Mo₃VP₄ [Pmm2], +1% uniaxial strain along [001] | PET-MAD-S 1.6 (machine-learned potential) | mean atomic volume: 14 Å³/atom
BN (boron nitride) [P6̄m2], -1.5% uniaxial strain along [11-20] | GFN1-xTB (tight binding) | mean atomic volume: 9 Å³/atom; vs experiment: unstrained BN (F-43m): volume 5.91 Å³/atom (diffraction)